Compound; Space group; expt.; Method; Result
Pt5 Sb1 Se3(10-2) surface; Pc; -; r²SCAN; surface energy 0.71 J/m²
Ag1 O3 Ta1; R-3c; Ag1 O3 Ta1 (R3c): volume 12.10 Å³/atom (diffraction); r²SCAN; volume 12.1 Å³ per atom
Os3 Re9 Ru2 W1; P-62m; -; r2SCAN, with independent particles; "film's extinction coefficient k at 248 nm 3.86; film's refractive index n at 248 nm 2.33"
NiPdSi2; Pmc21; -; r2SCAN, from the optical spectrum; plasma energy of the free electrons 5.13 eV
In1 Sb1 Se1; Pnma; -; r2SCAN+rVV10; net moment 0.00 μB per atom
Al1 B8 Li1 Y2; Amm2; -; r²SCAN; bulk modulus 171 GPa
Co3 Ge4 Si3; Im-3m; -; r²SCAN; "shear modulus 91 GPa; Young's modulus 228 GPa"
KGaAs4; Pnma; -; r²SCAN; volume 25.8 Å³ per atom